[PET-MAD-S 1.6 (machine-learned potential)] ferroelectric LiTaO3 (R3c): cell volume per atom = 10.5 Å3/atom; vs experiment: volume = 10.56 Å³/atom (diffraction)
[LDA] Bi2O2Te (I4/mmm), neutral Te-on-Bi antisite, 25-atom cell: mean outward displacement of first-shell atoms from the defect site = -0.119 Å, maximum host-atom displacement Δr_max = 0.124 Å
[PBE] L12 Pt3Mn (Pm-3m), (111) surface plane, thickness t = 6.7 Å (remark: doubtful): spin polarization around the Fermi energy = -2.96 %
[BLYP] tetragonal TaHfC2 (P4/mmm): average DOS within approximately ±0.2 eV of the Fermi level = 0.276 states/eV per atom, avg. Fermi velocity v_F = 7.723 10⁵ m/s
[PBEsol] CoCl2 (cobalt chloride), 2D slab: work function Φ = 5.97 eV
[r2SCAN] hexagonal Ru3YB2 (P6/mmm), yttrium-site lutetium (Lu_{Y}), dopant: Lu, 25%: a = 5.476 Å, length of lattice vector c = 3.014 Å, average bond length at the dopant site (20 nearest neighbors) = 3.121 Å, ΔV_atom/V_atom = -0.400 %
[LDA] trigonal Si2CGe (P3m1), (11-20) surface plane, thickness t = 7.1 Å: electron affinity = 4.59 eV
[r2SCAN] monoclinic ordered Sb2S1.5Te1.5 (Cm) (remark: doubtful: it includes the strain energy of another functional's geometry): E_form = -0.12 eV atom⁻¹
[PBE] trigonal LaCl3 (lanthanum chloride) (P-3), chlorine-site sulfur (S_{Cl}), 1 out of 18: net spin magnetic moment per cell = 1 μ_B, maximum atom-resolved spin moment = 0.655 μ_B
[PBEsol] HfCr3N4 (Pm-3m), Nb substituting for Cr, 1 in 12 (remark: not the ground state; doubtful): substitutional energy = -1.68 eV
[r2SCAN] monoclinic MoWTa2C4 (C2), carbon-site nitrogen (N_{C}) (next to 2 Mo, 3 Ta and 1 W), 1 out of 12: average DOS within approximately ±0.4 eV of the Fermi level = 0.472 states/eV per atom
[PBE] trigonal S (sulfur) (P3221), antimony at a substitutional site (Sb_{S}), 1 out of 27: net spin magnetic moment per cell = 1 μ_B, maximum atom-resolved spin moment = 0.288 μ_B